## Ni$_{3}$MnTeSe$_{3}$ (space group R3m)
HSE06 hybrid DFT results
calculated bandgap: 0.00 eV

## Pt4Ag2Se3S3 (space group P3m1)
evGW0@r2SCAN results
calculated bandgap: 0.18 eV

## ordered MgAl$_{0.5}$Ga$_{1.5}$O$_{4}$ (space group R$\bar{3}$m)
HSE06 hybrid DFT results
calculated bandgap: 5.36 eV

## MnS2 (space group R-3m)
rVV10 results
calculated bandgap: 0.00 eV
observed: MnS2 (Pa-3): band gap = 2.0 eV (approximate value quoted from Zhou et al.)